{"formula": "orthorhombic NbSrNO₂", "sg": "Ima2", "xc": "HSE06", "heat of formation [eV/atom]": -2.42}
{"formula": "tetragonal CuAg₂Co", "sg": "P4/mmm", "xc": "optPBE-vdW", "heat of formation [eV/atom]": 0.29}
{"formula": "Ti2BP", "sg": "P63/mmc", "xc": "PBEsol", "heat of formation [eV/atom]": -0.89}
{"formula": "Cs2AcLaSe4", "sg": "P2/m", "xc": "PBEsol", "heat of formation [eV/atom]": -1.79}
{"formula": "α-MgCl₂", "experimental value": "formation enthalpy = -641.7 kJ/mol, or -2.217 eV/atom (298 K, reviewed thermochemical data)", "xc": "optPBE-vdW", "heat of formation [eV/atom]": -2.13}
{"formula": "triclinic Ca₃At₂I₄", "sg": "P1̄", "xc": "rVV10", "heat of formation [eV/atom]": -1.86}
{"formula": "monoclinic SnAlNaTe₂Se₂", "sg": "C2", "xc": "PBEsol", "heat of formation [eV/atom]": -0.54}
{"formula": "monoclinic CdAu₂GeSeSTe₂", "sg": "Cm", "xc": "BLYP", "remark": "doubtful: it includes the strain energy of another functional's geometry", "heat of formation [eV/atom]": -0.15}
{"formula": "monoclinic AlLiMg₂Se₄", "sg": "Cm", "xc": "PBEsol", "heat of formation [eV/atom]": -1.10}
{"formula": "tetragonal PtSr₂Se", "sg": "P4/mmm", "xc": "r²SCAN", "heat of formation [eV/atom]": -1.51}
{"formula": "rhombohedral Sc₂SiSe", "sg": "R3̄m", "xc": "MACE-MPA-0 (machine-learned potential)", "heat of formation [eV/atom]": -1.18}
{"formula": "monoclinic ordered CdS₀.₂₅Se₀.₅Te₀.₂₅", "sg": "C2/m", "xc": "HSE06", "heat of formation [eV/atom]": -0.55}
{"formula": "tetragonal ordered TaVSi₂Sb₁.₅P₀.₅", "sg": "I4mm", "xc": "LAK", "remark": "doubtful: it includes the strain energy of another functional's geometry", "heat of formation [eV/atom]": -0.18}
{"formula": "trigonal Cd₃Se₂Te", "sg": "P3m1", "xc": "MS-B86bl", "heat of formation [eV/atom]": -0.52}
{"formula": "cubic InNi₄Sc", "sg": "F4̄3m", "xc": "r²SCAN", "heat of formation [eV/atom]": -0.41}
{"formula": "tetragonal Zn₄GeSe₅", "sg": "I4", "xc": "LDA", "heat of formation [eV/atom]": -0.41}
{"formula": "hexagonal CaKP", "sg": "P6̄2m", "xc": "optB88-vdW", "heat of formation [eV/atom]": -0.68}
{"formula": "monoclinic VSb₄", "sg": "C2/c", "xc": "rMS-RPBEl", "remark": "doubtful: it relaxed to a cell whose proportions differ from the given one's by over 8%", "heat of formation [eV/atom]": 0.02}
{"formula": "trigonal H₂AsPZrO₆", "sg": "P3", "xc": "LDA", "heat of formation [eV/atom]": -2.09}
{"formula": "rhombohedral TiSrN₂", "sg": "R3̄m", "xc": "PBEsol", "heat of formation [eV/atom]": -1.27}
{"formula": "Ta2Nb2Pt", "sg": "Cm", "xc": "OFR2", "heat of formation [eV/atom]": -0.28}
{"formula": "Sc2TiAlC", "sg": "P4/mmm", "xc": "LDA", "heat of formation [eV/atom]": -0.61}
{"formula": "trigonal SnZrScN", "sg": "P3̄m1", "xc": "PBEsol", "heat of formation [eV/atom]": -1.35}
{"formula": "tetragonal SnHf₃Ba₄O₁₂", "sg": "P4/mmm", "xc": "MACE-MPA-0 (machine-learned potential)", "heat of formation [eV/atom]": -3.23}
{"formula": "triclinic CdAgLiSiSe₃Te", "sg": "P1", "xc": "r²SCAN", "heat of formation [eV/atom]": -0.63}
{"formula": "orthorhombic MoLuN₃", "sg": "Cmcm", "xc": "r²SCAN", "heat of formation [eV/atom]": -1.09}
{"formula": "La2IrCuC", "sg": "P4/mmm", "xc": "N12", "heat of formation [eV/atom]": -0.31}
{"formula": "tetragonal AgMgP", "sg": "P4/nmm", "xc": "TPSS", "remark": "doubtful: it includes the strain energy of another functional's geometry", "heat of formation [eV/atom]": -0.32}
{"formula": "orthorhombic CuNiCa", "sg": "Imma", "xc": "r²SCAN", "heat of formation [eV/atom]": -0.11}
{"formula": "tetragonal PdCoMn₄V₆", "sg": "I4/mmm", "xc": "BLYP", "remark": "doubtful: it includes the strain energy of another functional's geometry", "heat of formation [eV/atom]": -0.12}
{"formula": "Ti2Ru3P2", "sg": "R3m", "xc": "r2SCAN-L", "heat of formation [eV/atom]": -0.69}
{"formula": "cubic Al₄ScY", "sg": "F4̄3m", "xc": "MACE-MPA-0 (machine-learned potential)", "heat of formation [eV/atom]": -0.50}